PBEsol gives La4ScSbSe2 (space group P2/m) a density of states within about 0.2 eV of the Fermi level of 1.165 states/eV per atom, a shear modulus (Hill average) of 20.91 GPa, a Young's modulus (Hill average) of 55.44 GPa, a Poisson's ratio (Hill average) of 0.326, a longitudinal speed of sound in a polycrystal of 3.620 km/s and a transverse speed of sound in a polycrystal of 1.841 km/s.
MS2 predicts that Ag3CuAl4 (space group Pmmm) has a volume of 15.5 Å³/atom.
r2SCAN predicts that BaZn₂As₂ (space group #164) ((0001)-plane biaxial strain: +1%) has a volume of 24.5 Å³/atom. In experiments on unstrained BaZn2As2 (Pnma), the volume is 23.19 Å³/atom (diffraction).
HSE06 predicts that germanium disulfide (space group #122) has a calculated smallest direct gap of 3.881 eV and a hole mass (harmonic mean over directions) of 0.665 m_e.
MACE-MPA-0 (machine-learned potential) predicts that LiMnBi (space group #129) (remark: not the ground state) has a bulk modulus of 25 GPa.
PBEsol predicts that germanium (space group #12) has a lowest optical phonon at the zone centre (negative if imaginary) of 45.27 cm⁻¹.
r2SCAN predicts that purple plague (AuAl2) (space group Fm-3m) (+4.5% shear strain between [001] and [110]) has a mean distance to the nearest neighbour of 2.581 Å, a shortest distance from Au to its first shell of neighbours of 2.581 Å and a longest distance from Au to its first shell of neighbours of 2.620 Å.
TPSS gives Ce₂N₂Cl₅ (space group #65) a density of states within about 0.2 eV of the Fermi level of 1.204 states/eV per atom.
HSE03 predicts that iron antimonate (space group #109) ((001)-plane biaxial strain: -2.4%) has a calculated smallest direct gap of 3.086 eV.
PBEsol predicts that TiMnRh2 (space group Pmmm) has a density of states within about 0.4 eV of the Fermi level of 0.692 states/eV per atom and a largest spin moment on one atom of 3.220 μB.
PET-OMat-S (machine-learned potential) predicts that Ta₂RuGe₂ (space group #127) (remark: without LO-TO splitting) has a top optical phonon of 315 cm-1.
LDA gives Ta₂Pd (space group #140) a density of states within about 0.2 eV of the Fermi level of 0.984 states/eV per atom.
r2SCAN-L predicts that Hf2ZrN2 (space group R3m) has a density of states within about 0.2 eV of the Fermi level of 0.318 states/eV per atom.
mTASK predicts that Rb₂Sb₂OSe₃ (space group #1) (remark: doubtful) has a mean electron mass of 1.02 m_e.
HSE06 predicts that K₂TiN₂ (space group #164) ((0001)-plane biaxial strain: +2.4%) has a density of states within about 0.2 eV of the Fermi level of 0.375 states/eV per atom, an energy relative to the unstrained cell of 12.40 meV/atom and a mean in-plane stress, positive in tension of 4.263 GPa.
rev-vdW-DF2 gives SnBr₂I₂ (space group #15) (at 1 GPa) a volume of 36.6 Å³/atom.